{"formula": "YCu2In", "sg": "P63/mmc", "xc": "r2SCAN", "volume [Å3/atom]": 18.6, "measured": "YCu2In (Fm-3m): volume = 17.98 Å³/atom (diffraction)"}
{"formula": "AcPuZrO6", "sg": "P-31c", "xc": "r2SCAN", "first-neighbor distance r(Zr–O) [Å]": 2.11, "first-neighbor distance r(Pu–O) [Å]": 2.14, "first-neighbor distance r(Ac–O) [Å]": 2.56}
{"formula": "CeAg2Sc2S6", "sg": "C2/m", "xc": "r2SCAN", "density-of-states mass of conduction electrons [m_0]": 20, "NC (300 K) [cm^-3]": 2.2e+21, "E_CB2 − E_CB1 [eV]": 0.14, "valence-band hole effective mass [m_0]": 0.91, "valence band DOS mass [m_0]": 1.7, "Nv at 300 K [cm^-3]": 5.8e+19}
{"formula": "C10H9NO6", "sg": "P-1", "xc": "r2SCAN+rVV10", "average QTAIM atomic volume of C [Å^3]": 8.7, "average QTAIM atomic volume of H [Å^3]": 5.7, "average QTAIM atomic volume of O [Å^3]": 15.3, "average QTAIM atomic volume of N [Å^3]": 7.2}